Measurements on La2O3 (Ia-3) find a volume of 18.62 Å³/atom (diffraction).
Q: What does r2SCAN meta-GGA give for A-type La2O3?
A: The volume is 16.4 Å³/atom.

Q: What does r2SCAN meta-GGA give for TaCrC2 in R-3m, no. 166 (FM) (remark: doubtful)?
A: The volume is 10.2 Å³/atom.

Q: What does DFT (PBE) give for NbLi7O6 in R3, no. 146?
A: The mean electron effective mass is 2.60 m_e.

Task: estimate the DFT (PBE) result for ZnCo2Te4 in Fd-3m.
Answer: density 6.992 g/cm³, mean distance to the nearest neighbour 2.592 Å, lattice constant a 10.96 Å and mean distance from the Co site to its 6 nearest neighbours 2.578 Å

Q: What does DFT (PBE) give for Ni4GeSi3 in Pm (+1.2% biaxial strain in the (010) plane) (remark: doubtful)?
A: The energy relative to the unstrained cell is 1.004 meV/atom.

Q: What does PET-OMat-S (machine-learned potential) give for Al3PAs2 in Imm2, no. 44?
A: The lowest optical phonon at the zone centre (negative if imaginary) is 94.98 cm⁻¹.

Q: What does r2SCAN meta-GGA give for AlInCu2O4 in P2/m, no. 10?
A: The volume is 11.8 Å³/atom.

Task: estimate the DFT-LDA result for Hg2Cd2SeSTe2 in Pmm2 (-0.5% biaxial strain in the (001) plane).
Answer: volume 29.5 Å³/atom